Calculated properties

1. orthorhombic indium(II) sulfide [Pnnm]: r²SCAN+D3(BJ) volume 23.8 Å³/atom [expt.: volume = 23.29 Å³/atom (diffraction)]